Calculated properties

CrNbCSi (space group R3m), at 4.5 GPa | DFT-PBEsol | unit cell dimension a: 2.944 angstrom | lattice parameter c: 19.07 angstrom | ρ_calc: 6.439 g/cm^3 | mean nearest-neighbour distance: 2.149 angstrom | shortest bond length from Cr to its first coordination sphere: 1.935 angstrom | distance from Cr to its farthest first-shell neighbor: 1.935 angstrom
Ta4Nb4As3P5 (space group Pm) | WC | DOS within ~0.4 eV of EF: 0.237 states/eV per atom
InGaPAs (space group R3m), biaxially strained by +2% in the (0001) plane, cell otherwise fixed | PET-OMat-S (machine-learned potential) | E_strain: 8.811 meV/atom | average in-plane stress (tensile positive): 2.668 GPa
Li5In4 (space group P-3m1), +2.4% strain applied along the [11-20] axis | DFT (r2SCAN) (remark: doubtful: the cell may not be fully relaxed) | mean nearest-neighbour distance: 2.877 angstrom | shortest bond length from In to its first coordination sphere: 2.846 angstrom
cubic SrTiO3 (space group Pm-3m), at 20 GPa | DFT (LDA) | calculated electronic band gap: 1.98 eV; vs observed: SrTiO3 (Pm-3m) at ambient pressure: band gap = 3.2 eV (298 K)
NiO, free-standing 2D crystal, under an in-plane biaxial strain of -1% | rigid-ion Morse (force field) | E_strain: 4.480 meV/atom | avg. in-plane σ2D (tension > 0): -1.843 N/m
SnWS4 (space group P2/m), with the lattice vectors of SnWSe4 | rev-vdW-DF2 | mean nearest-neighbour distance: 2.472 angstrom | average distance from the S site to its 3 nearest neighbors: 2.597 angstrom
NbHf2C2N (space group P3m1) | MACE-MPA-0 (machine-learned potential) | atomic volume: 11.9 Å3/atom
MgGa2As2 (space group Cmmm) | DFT (LDA) (remark: doubtful) | DOS within ~0.2 eV of EF: 0.374 states/eV per atom
ZrPtGe (space group F-43m) | DFT (LDA) | electron effective mass: 1.12 mₑ
PbTiN2 (space group P4/nmm), -1.2% biaxial strain in the (100) plane | DFT-PBEsol | E_strain: 2.286 meV/atom | average in-plane stress (tensile positive): -2.234 GPa
Au4NF (space group P-43m) | DFT-PBEsol (remark: doubtful) | ΔEf: 0.46 eV per atom
SrSnBr4 (space group P4/nmm) | MACE-MPA-0+D3(BJ) (machine-learned potential) | ΔEf: -1.63 eV per atom
MoP (space group P4/nmm) | DFT-PBEsol | ρ_calc: 7.778 g/cm^3 | mean nearest-neighbour distance: 2.443 angstrom | unit cell dimension a: 3.134 angstrom | lattice parameter c: 5.516 angstrom | smallest separation between any molybdenum atom and another atom: 2.443 angstrom; vs observed: MoP (P-6m2): density = 7.34 g/cm³
MnTe (space group P63/mmc), +2% uniaxial strain along [11-20] | DFT-PBEsol (remark: not the ground state; doubtful) | atomic volume: 21.0 Å3/atom; vs observed: unstrained MnTe (Fm-3m): volume = 26.73 Å³/atom (diffraction)
NaLaZn2Cd2P4 (space group Pm), +3% uniaxial strain along [010] | DFT-PBEsol | unit cell dimension a: 6.940 angstrom | unit-cell edge length b: 4.282 angstrom | lattice parameter c: 7.105 angstrom | ρ_calc: 5.044 g/cm^3 | mean nearest-neighbour distance: 2.591 angstrom | shortest bond length from Cd to its first coordination sphere: 2.536 angstrom